monoclinic diarsenic triselenide (As$_{2}$Se$_{3}$) in C2/m / hybrid DFT (HSE06) / calculated energy gap: 1.03 eV; vs experiment: As2Se3 (amorphous): optical gap 1.73 eV (300 K, bulk glass)
monoclinic magnesium metastannate (MgSnO$_{3}$) in Cm / DFT (PBE) / calculated energy gap: 1.09 eV; vs experiment: MgSnO3 (phase not stated): optical gap 3.38 eV (film, direct allowed, spray-deposited from 1:1 Mg:Sn solution, annealed at 500 C, Tauc plot)
orthorhombic TiPtSi in Pnma / r2SCAN+rVV10 / calculated energy gap: 0.00 eV
NaKCl2 in P4/mmm / DFT (r2SCAN) / calculated energy gap: 5.52 eV
CdSnO2 in P21/m, on the lattice of MgSnO2 / HSE06@PBE / calculated energy gap: 0.93 eV
SrSe in Fm-3m, on the lattice of SrTe / GLLB-SC / calculated energy gap: 4.65 eV; vs experiment: unstrained SrSe (NaCl type, Fm-3m): optical gap 3.73 eV (300 K, absorption edge)
BeCd2ZnSe4 in Pm, +1.5% biaxial strain in the (100) plane / DFT (PBE) / calculated energy gap: 0.97 eV
hexagonal WMoSe$_{4}$ in P-6m2 / GW (G0W0 from LDA) (remark: doubtful) / calculated energy gap: 1.30 eV; vs experiment: Mo0.5W0.5Se2 (monolayer, P63/mmc): optical gap 1.65 eV (monolayer, 12 K, photoluminescence)
SbB3N4 in Imm2 / PBE+D3 / calculated energy gap: 0.00 eV
monoclinic In$_{5}$GaSb$_{6}$ in C2/m, under 1 GPa pressure / rSCAN / calculated energy gap: 0.00 eV
cubic rhodium triantimonide (RhSb$_{3}$) in Im-3 / HSEsol / calculated energy gap: 0.19 eV
monoclinic ditantalum pentoxide (Ta$_{2}$O$_{5}$) in C2/m, -0.8% strain applied along the [010] axis / rev-vdW-DF2 / calculated energy gap: 3.25 eV; vs experiment: unstrained Ta2O5 (phase not stated): band gap 4.0 eV
cubic AlIn$_{3}$P$_{4}$ in P-43m, +1% strain applied along the [110] axis / GW (G0W0 from PBEsol) / calculated energy gap: 1.74 eV; vs experiment: AlIn3P4 (alloy, P63mc): band gap 2.05 eV (nanostructure, 300 K, cathodoluminescence)
InGaAlP3 in Cm, -0.75% biaxial strain in the (100) plane / HSE06@PBE / calculated energy gap: 2.14 eV
cubic titanium orthosilicate (TiSiO$_{4}$) in F-43m / GW (G0W0 from PBEsol) / calculated energy gap: 7.25 eV
tetragonal Pb$_{3}$SnS$_{4}$ in P4/mmm / PBE0 / calculated energy gap: 0.48 eV